Computed values

- Ta₂Cr₂AlC₃ in P6₃/mmc, No. 194, under biaxial strain of +1% in the (0001) plane: PBEsol+SOC near-Fermi-level density of states (DOS, window half-width ≈ 0.4 eV) 0.477 states/eV per atom, largest atomic spin magnetic moment 1.053 μ_B, largest magnitude of the atomic orbital moment μL 0.001 μ_B
- In3Ag2Co2Sb3 in P3m1, -2.4% uniaxial strain along [1-100]: r2SCAN+SOC near-Fermi-level density of states (DOS, window half-width ≈ 0.2 eV) 0.499 states/eV per atom, elastic strain energy 2.195 meV/atom, longitudinal stress in uniaxial tension (+) or compression (−) -1.456 GPa
- C10H8I2F2N2Pt in P-1, at 0.5 GPa: DFT (LDA) (remark: doubtful) harmonic average of the effective mass of holes over crystal directions 2.247 m_0
- SiO₂ in I4₁/amd, No. 141, I41/amd before relaxation: DFT (r2SCAN) volume per atom 20 Å³/atom [measured: SiO2 (P3221): volume = 12.54 Å³/atom (diffraction)]
- PbHgSe₂ in C2/m, No. 12: PET-MAD-S 1.6 (machine-learned potential) formation energy -0.4 eV per atom
- BaSbH in P1, No. 1, under biaxial strain of +3% in the (010) plane: DFT (r2SCAN) (remark: doubtful) electron effective mass 0.25 m_0
- CoPt₃ in P4/mmm, No. 123: DFT-PBEsol formation energy -0.1 eV per atom
- Ca₃Mg₆BiSb₂As₃ in P31m, No. 157: TPSS (remark: doubtful: it includes the strain energy of another functional's geometry) formation energy -0.8 eV per atom
- FeCoPt in P63/mmc, at 4.5 GPa: DFT-PBEsol change in cell volume -1.778 %
- Ta2SnO6 in C2/c, -3% biaxial strain in the (010) plane: DFT (r2SCAN) volume per atom 13 Å³/atom [measured: unstrained Ta2SnO6 (Cc): volume = 12.85 Å³/atom (diffraction)]
- Sb₂Sc₂Se₃Te₃ in R3m, No. 160, under biaxial strain of -1.5% in the (0001) plane: HSE06+D3 theoretical energy gap 0.8 eV
- Ga₄TeSe₅ in C2, No. 5, at the lattice parameters of Sc₄TeSe₅: DFT-PBEsol reflectance (589 nm) 51.10 %, index of refraction at 589 nm 4.091, imaginary part of the refractive index at 589 nm 2.747, index of refraction at 193 nm 1.303, imaginary part of the refractive index at 193 nm 2.178
- Ta3V3N10 in Amm2, +1% biaxial strain in the (001) plane: DFT (r2SCAN) (remark: doubtful) electron effective mass 0.78 m_0
- Sc₄PdCu₂Ga in R3̄m, No. 166, under biaxial strain of +0.5% in the (112̄0) plane: PET-OMAD-S (machine-learned potential) elastic strain energy 0.432 meV/atom, average in-plane stress (tensile positive) 0.816 GPa
- Y₂Ir₂Co in Immm, No. 71, 15 GPa: BLYP near-Fermi-level density of states (DOS, window half-width ≈ 0.2 eV) 0.958 states/eV per atom, spin polarization P close to the Fermi level -43.31 %, largest atomic spin magnetic moment 0.809 μ_B
- CSe₂ in P4₂/mnm, No. 136: hybrid DFT (HSE06) (remark: doubtful: it includes the strain energy of another functional's geometry) formation energy 0.7 eV per atom
- CaNi₂GeSi in P4/nmm, No. 129: r2SCAN+rVV10 near-Fermi-level density of states (DOS, window half-width ≈ 0.2 eV) 0.492 states/eV per atom
- IrCoCu₂Al₆ in P3m1, No. 156: PBEsol+DMFT maximum PM-phase persistent d-shell moment 0.057 μ_B, largest instantaneous d-shell moment m_inst 1.302 μ_B, quasiparticle mass renormalization 1.086
- Cs₂Rb₂KCuBi₂ in R3̄m, No. 166: hybrid DFT (HSE06) volume per atom 44 Å³/atom
- MgC₂ in P4₂/mnm, No. 136, under biaxial strain of -0.8% in the (001) plane: hybrid DFT (HSE06) theoretical energy gap 3.8 eV
- Sb₅GaP₅As in Pmm2, No. 25, at the lattice parameters of In₅GaP₅As: DFT (r2SCAN) ⟨dNN⟩ 2.504 Å, average Sb-site bond length (4 nearest neighbors) 2.595 Å
- TaW₃ in Immm, No. 71, under biaxial strain of +1.5% in the (100) plane: EAM (force field) volume per atom 17 Å³/atom
- Mn2CP2O2 in C2/m: rev-vdW-DF2 formation energy -0.4 eV per atom
- RbBrF2 in R-3m: AM05 electron effective mass 1.14 m_0